- C14H14N4O4 (space group P-1, #2), under 4 GPa: PET-MAD-S 1.6+D3(BJ) (machine-learned potential) atomic volume 8 A^3/atom [lab value: C14H14N4O4 (P-1) at ambient pressure: volume 9.93 Å³/atom (298 K, diffraction)]
- Cu3Ag (space group Pmmn, #59): GGA-PBEsol atomic volume 13 A^3/atom